DFT results

formula	space group	theory	cell volume per atom [Å³/atom]	measured
CuGe<sub>2</sub>P<sub>3</sub>	Cc	GGA-PBEsol	19.1	-
AISe	P4<sub>2</sub>/m	SevenNet-0 (machine-learned potential)	39.8	AgInSe2 (I-42d): volume = 27.27 Å³/atom (diffraction)